With DFT-r2SCAN, we obtain for a (001)-oriented surface of Mn2IrPt (space group C2/m, no. 12) (4.3 Å slab) (remark: not the ground state) a work function of 4.63 eV.

Calculations on a (100)-oriented surface of C54 TiGe2 (space group Fddd, no. 70) (6.2 Å slab) with WC yield a work function of 4.05 eV.

With DFT (LDA), we obtain for a (100)-oriented surface of NaAlSi (space group P4/nmm, no. 129) (6.1 Å slab) a work function of 3.95 eV.

With DFT-r2SCAN, we obtain for the (11-20) surface of In2CO (space group P3m1) (5.6 Å film) (remark: doubtful) a work function of 4.81 eV.

Calculations on a (001)-oriented surface of B1 NbC (11.1 Å slab) with DFT-PBEsol yield a work function of 3.76 eV. In the lab, NbC (Fm-3m) shows a work function of 4.02 eV (298 K).

Calculations on a (101)-oriented surface of LaRu2P2 (space group I4/mmm, no. 139) (3.8 Å slab) with r²SCAN+rVV10 yield a work function of 4.45 eV.

Calculations on a (0001)-oriented surface of MnCu2 (space group P-3m1, no. 164) (6.2 Å slab) with DFT-PBE (remark: doubtful) yield a work function of 5.07 eV.

Calculations on a (001)-oriented surface of AlCu (space group Pmmn, no. 59) (20.7 Å slab) with PBE+D4 yield a work function of 4.18 eV.

With DFT-r2SCAN, we obtain for a two-dimensional crystal of Nb2TeSSe2 (remark: doubtful) a work function of 5.04 eV.

Calculations on a (0001)-oriented surface of hcp Ge (7.5 Å slab) with DFT-r2SCAN yield a work function of 4.37 eV. Experimentally, Ge (Fd-3m) has a work function of 5.02 eV (photoemission).

Calculations on the neutral Va_Zr defect in a sheet of ZrS2 (36-atom simulation cell, biaxially strained in-plane by -0.75%) with DFT (LDA) yield a work function of 6.75 eV.

With DFT-PBEsol, we obtain for a (11-20)-oriented surface of Cr2SbTe (space group P-6m2, no. 187) (6.0 Å slab) a work function of 4.42 eV.

Calculations on a (001)-oriented surface of MnP-type NiSi (11.3 Å slab) with DFT-PBE yield a work function of 4.46 eV. In experiments on NiSi (Pnma), the work function is 4.82 eV.

Calculations on a (0001)-oriented film of VSi2 (ca. 11 Å thick, outermost vanadium exchanged for molybdenum) with DFT (LDA) (remark: doubtful) yield a work function of 4.52 eV.

With PBE+rVV10L, we obtain for a (100)-oriented film of CoFe (ca. 8 Å thick, outermost iron exchanged for platinum) a work function of 4.98 eV.

Calculations on a (001)-oriented surface of PdSe2 (space group Pa-3, no. 205) (6.3 Å slab) with DFT-PBEsol yield a work function of 5.04 eV. When PdSe2 (puckered pentagonal layered, Pbca) is measured, the work function is 4.88 eV (film, 20 layers, Kelvin probe force microscopy).